First-principles data

Within r2SCAN meta-GGA, cuspidine-type Ga2Gd4O9 (remark: the magnetic order is undecided) is found to have a max. atomic moment of 6.86 μB, a magnetization of 0.00 T and an energy of the lowest non-ferromagnetic order relative to the ferromagnetic state of -3 meV per magnetic atom.
Within r2SCAN meta-GGA, MnBaS2 [Pnma, No. 62] is found to have a max. atomic moment of 4.01 μB, a magnetization of 0.00 T and an energy of the lowest non-ferromagnetic order relative to the ferromagnetic state of -152 meV per magnetic atom.
Within r2SCAN meta-GGA, pyrochlore Ti2Eu2O7 is found to have a max. atomic moment of 5.94 μB, a magnetization of 1.05 T and an energy of the lowest non-ferromagnetic order relative to the ferromagnetic state of 4 meV per magnetic atom.
Within r2SCAN+U, FeLiSi4O10 [P2/c, No. 13] (remark: the magnetic order is undecided) is found to have a max. atomic moment of 3.83 μB, a magnetization of 0.26 T and an energy of the lowest non-ferromagnetic order relative to the ferromagnetic state of -1 meV per magnetic atom.
Within r2SCAN+U, β-NpNa2O4 is found to have a max. atomic moment of 0.94 μB, a magnetization of 0.00 T and an energy of the lowest non-ferromagnetic order relative to the ferromagnetic state of -9 meV per magnetic atom.
Within r2SCAN meta-GGA, NbZrSrBaO6 [P4mm, No. 99] is found to have a max. atomic moment of 0.25 μB, a magnetization of 0.00 T, an absolute value of the spin polarization at EF of 0.00 % and an energy of the lowest non-ferromagnetic order relative to the ferromagnetic state of -14 meV per magnetic atom.
VHf4Sr23O32 [Cmmm, No. 65] was studied in r2SCAN0 (remark: the magnetic order is undecided), where its max. atomic moment equals 2.44 μB and its magnetization equals 0.03 T.
Within r2SCAN meta-GGA, Co6Y12Li [Im-3, No. 204] (remark: the magnetic order is undecided) is found to have a max. atomic moment of 0.90 μB, a magnetization of 0.00 T, an absolute value of the spin polarization at EF of 23 % and an energy of the lowest non-ferromagnetic order relative to the ferromagnetic state of 4 meV per magnetic atom.
Co7Fe3 [C2/m, No. 12] was studied in r2SCAN meta-GGA, where its max. atomic moment equals 3.01 μB, its magnetization equals 2.28 T, its absolute value of the spin polarization at EF equals 62 % and its energy of the lowest non-ferromagnetic order relative to the ferromagnetic state equals 161 meV per magnetic atom. Experimentally, Co7Fe3 (Im-3m) has a saturation magnetisation of 1.933 T (298 K).
Sc5Pd3 [P4/mmm] was studied in r2SCAN meta-GGA, where its max. atomic moment equals 0.37 μB, its magnetization equals 0.21 T, its absolute value of the spin polarization at EF equals 20 % and its energy of the lowest non-ferromagnetic order relative to the ferromagnetic state equals 4 meV per magnetic atom.
NiPbF4 [P2_1/c, No. 14] was studied in r2SCAN meta-GGA, where its max. atomic moment equals 1.69 μB, its magnetization equals 0.00 T and its energy of the lowest non-ferromagnetic order relative to the ferromagnetic state equals -44 meV per magnetic atom.
Within r2SCAN meta-GGA, Al4CoAm2Ge2 [I4/mmm, No. 139] is found to have a max. atomic moment of 6.34 μB, a magnetization of 0.00 T, an absolute value of the spin polarization at EF of 0.00 % and an energy of the lowest non-ferromagnetic order relative to the ferromagnetic state of -24 meV per magnetic atom.
Ce6TaO12 [R-3] was studied in r2SCAN meta-GGA (remark: the magnetic order is undecided), where its max. atomic moment equals 0.78 μB, its magnetization equals 0.20 T, its absolute value of the spin polarization at EF equals 100 % and its energy of the lowest non-ferromagnetic order relative to the ferromagnetic state equals 2 meV per magnetic atom.
Within r2SCANh, CrCu16Ba7O16 [I-42m, No. 121] is found to have a max. atomic moment of 3.21 μB and a magnetization of 0.07 T.
Within r2SCAN meta-GGA, L11 PtPd (remark: the magnetic order is undecided) is found to have a max. atomic moment of 0.40 μB, a magnetization of 0.28 T, an absolute value of the spin polarization at EF of 29 % and an energy of the lowest non-ferromagnetic order relative to the ferromagnetic state of 3 meV per magnetic atom.
Within r2SCAN+rVV10, GaMn3C [Pm-3m, No. 221] is found to have a max. atomic moment of 3.04 μB, a magnetization of 0.00 T, an absolute value of the spin polarization at EF of 0.00 % and an energy of the lowest non-ferromagnetic order relative to the ferromagnetic state of -15 meV per magnetic atom. In the lab, it shows an ordered moment of 1.8 μB (cubic, for Mn, 4.2 K) and a saturation moment per atom of 0.6622 μB (powder, in a saturating field, 4.2 K, high-field magnetisation).